DFT results

We ran HSE06 on BaThS6 (Pm-3) and found that its calculated energy gap is 1.69 eV. When BiScO2Cl2 (P4mm) is calculated with HSE06, the calculated energy gap is 4.10 eV. We ran r2SCAN on MnAu4 (P-3m1) and found that its calculated energy gap is 0.00 eV. We ran r²SCAN+rVV10 on Rb2CoF4 (I4/mmm) and found that its calculated energy gap is 1.82 eV. When CsAuAs (Cmce) is calculated with HSE06, the calculated energy gap is 1.09 eV. When BaPb2F6 (P3) is calculated with PBE0, the calculated energy gap is 5.87 eV. When ScHf2O6 (P42/mnm) is calculated with PBE, the calculated energy gap is 0.00 eV. When LiBeP (F-43m) is calculated with HSE06, the calculated energy gap is 1.78 eV. When Cs2BiCuI6 (R3m) is calculated with HSE06, the calculated energy gap is 2.39 eV. We ran HSE06 on ThTiO4 (P21/c) and found that its calculated energy gap is 4.59 eV. When Cs2Rb3Li2F7 (I4/mmm) is calculated with r²SCAN+rVV10, the calculated energy gap is 6.21 eV. When Na3Ag2Cu(CN)6 (C2/m) is calculated with HSE06, the calculated energy gap is 3.64 eV. We ran r2SCAN on TcAl2 (Cmcm) and found that its calculated energy gap is 0.00 eV. When BaZn2P2 (I4/mmm) is calculated with HSE06, the calculated energy gap is 0.54 eV. When GdCu4Al8 (I4/mmm) is calculated with r2SCAN, the calculated energy gap is 0.00 eV. When CrFeCoSi (F-43m) is calculated with PBE, the calculated energy gap is 0.00 eV. When La3Au3Sb4 (I-43d) is calculated with G0W0 with spin-orbit coupling, the calculated energy gap is 0.77 eV. Experimentally, it has a band gap of 0.15 eV (polycrystal, optical reflectivity). We ran r2SCAN on Y2Pt3Si2 (Pbam) and found that its calculated energy gap is 0.00 eV. When MgCN2 (R-3m) is calculated with r2SCAN, the calculated energy gap is 4.27 eV. When Cs2NiAs2 (C2/m) is calculated with r2SCAN, the calculated energy gap is 1.14 eV. When TlY2F7 (Cmmm) is calculated with DD-r²SCANH with spin-orbit coupling, the calculated energy gap is 8.46 eV. We ran HSE06 on Ba3HgSn2 (Pmn21) and found that its calculated energy gap is 0.42 eV. When Na5LiSbP (P-6m2) is calculated with DD-RSH-CAM with spin-orbit coupling, the calculated energy gap is 1.20 eV. We ran HSE06 on GaSi8P (R3m) and found that its calculated energy gap is 1.20 eV. When ThTeI2 (C2/m) is calculated with HSE06, the calculated energy gap is 1.59 eV. We ran PBE on PrRu2Ga2B (P4/mmm) (remark: 4f levels left out) and found that its calculated energy gap is 0.00 eV. When Al6C3N2 (R-3m) is calculated with r2SCAN, the calculated energy gap is 0.00 eV. We ran HSE06 on KUO3 (Pm-3m) and found that its calculated energy gap is 3.75 eV. We ran HSE06 on LaI3 (Cmcm) and found that its calculated energy gap is 2.65 eV. When LaI3 (Cmcm) is measured, the band gap is 3.3 eV. When Ca3PbHgO6 (R-3c) is calculated with DD-r²SCANH with spin-orbit coupling, the calculated energy gap is 3.24 eV. When ordered CsIn0.5Ga0.5Te2 (I-42m) is calculated with HSE06, the calculated energy gap is 1.88 eV. When KBi2 (P63/mmc) is calculated with PBE, the calculated energy gap is 0.00 eV. Experimentally, KBi2 (Fd-3m) has a band gap of 0 eV (a metal, no gap).